crystal & space group & functional & volume [Å³ per atom] & expt. \\
\hline
Rb$_2$AgScF$_6$ & R$\bar{3}$ & r2SCAN+rVV10 & 16.7 & - \\
MgAl2Ge2 & P-3m1 & r2SCAN & 19.6 & - \\
yttrium pentaphosphide & P2$_1$/m & r2SCAN & 20.5 & - \\
Rb$_2$Ge$_2$Se$_5$ & C2/c & r2SCAN & 34.0 & - \\
NaCaNbS$_4$ & Pnma & r2SCAN+rVV10 & 25.9 & - \\
YbPb & P4/mmm & r2SCAN & 28.3 & volume = 28.72 Å³/atom (diffraction) \\
LiInI & C2/m & r2SCAN & 33.5 & - \\
potassium hexafluoroplatinate(IV) & P$\bar{3}$m1 & r2SCAN & 14.7 & volume = 14.81 Å³/atom (diffraction) \\
Cu$_2$AgAu$_7$AlO$_2$ & R3m & r2SCAN+rVV10 & 14.6 & - \\
orthorhombic silicon disulfide & Ibam & r2SCAN+rVV10 & 24.3 & volume = 24.65 Å³/atom (diffraction) \\
ScAlTe & P4/nmm & r2SCAN+rVV10 & 22.8 & - \\
tantalum oxide dichloride & C2/m & HSE06+D3 & 19.4 & - \\